First-principles data

Crystal; Space group; Case; Theory; Remark; Result; measured
(10-10)-oriented hexagonal gallium nitride surface; -; 11.0 Å thick film; r2SCAN+D4; -; E_vac − E_VBM 5.85 eV; "GaN (P63mc): ionisation energy = 7.5 eV (p-type; sum of electron affinity and band gap)"
(11-20)-oriented trigonal TiSiC2 surface; P3m1; 8.1 Å thick film; DFT-PBE; -; E_vac − E_VBM 4.30 eV; -
1T-TaS2; P-3m1; P substituting for S, 1 in 18; DFT-PBE; -; N(E) within ~0.4 eV of E_F 0.440 states/eV per atom; -
Rb2CdCl4; I4/mmm; (100) surface, 5.2 Å film; DFT-PBEsol; -; E_vac − E_VBM 6.38 eV; -
(11-20)-oriented trigonal Zn2CdO3 surface; P3m1; 6.7 Å thick film; PBEsol+D3; -; electron affinity χ 4.69 eV; -
monoclinic ZrHfSi2O8; Cm; vanadium atom occupying a silicon lattice site (site 2 of 2), doped with 25% vanadium; DFT-r2SCAN; -; "total magnetization of the cell 1 μB; max. atomic spin moment m_s 0.707 μB"; -
(11-20)-oriented trigonal Si2CGe surface; P3m1; 10.4 Å thick film; MACE-MPA-0 (machine-learned potential); -; surface formation energy 0.59 J m⁻²; -
HgPb3S4; Pm-3m; -; PET-OMat-S (machine-learned potential); -; "Hill shear modulus 24.67 GPa; Hill-averaged Young's modulus 64.37 GPa; Γ-point frequency of the computational cell's topmost phonon branch 129.8 cm^-1"; -
hexagonal niobium diselenide; P6_3/mmc; -; GFN1-xTB (tight binding); -; N(E) within ~0.4 eV of E_F 1.054 states/eV per atom; -
orthorhombic ordered PdGe0.5Si0.5; Pmn2_1; -; DFT (LDA); -; N(E) within ~0.2 eV of E_F 0.270 states/eV per atom; -
KO3Cl phase II; -; -; DFT-r2SCAN; -; ε_s 5.3; KO3Cl (P21/m): static permittivity = 5.1 (295 K, dielectric measurement at 2 MHz)
Ge3Si3N8; C2; -; DFT-PBE; -; "unit-cell parameter a 9.430 Å; unit-cell edge length b 6.686 Å; c lattice constant 6.620 Å"; -
cubic AlB3N4; P-43m; -; MACE-MPA-0 (machine-learned potential); -; alloy formation enthalpy from the F-43m parent compounds BN and AlN 297.0 meV atom⁻¹; -
2H-lanthanum dibromide; -; -; optB88-vdW; doubtful; N(E) within ~0.4 eV of E_F 0.866 states/eV per atom; -
rhombohedral Zr2Hf2C3N; R-3m; neutral nitrogen vacancy defect, 32-atom cell, chemical potentials of the pure elements; DFT-PBEsol; -; defect formation enthalpy ΔH_f 3.68 eV; -
rhombohedral Sb2SeTe2; R3m; -; PBE+D4; -; calculated minimum direct energy gap 0.208 eV; Sb2SeTe2 (alloy, R-3m): band gap = 0.42 eV (98 K, FTIR)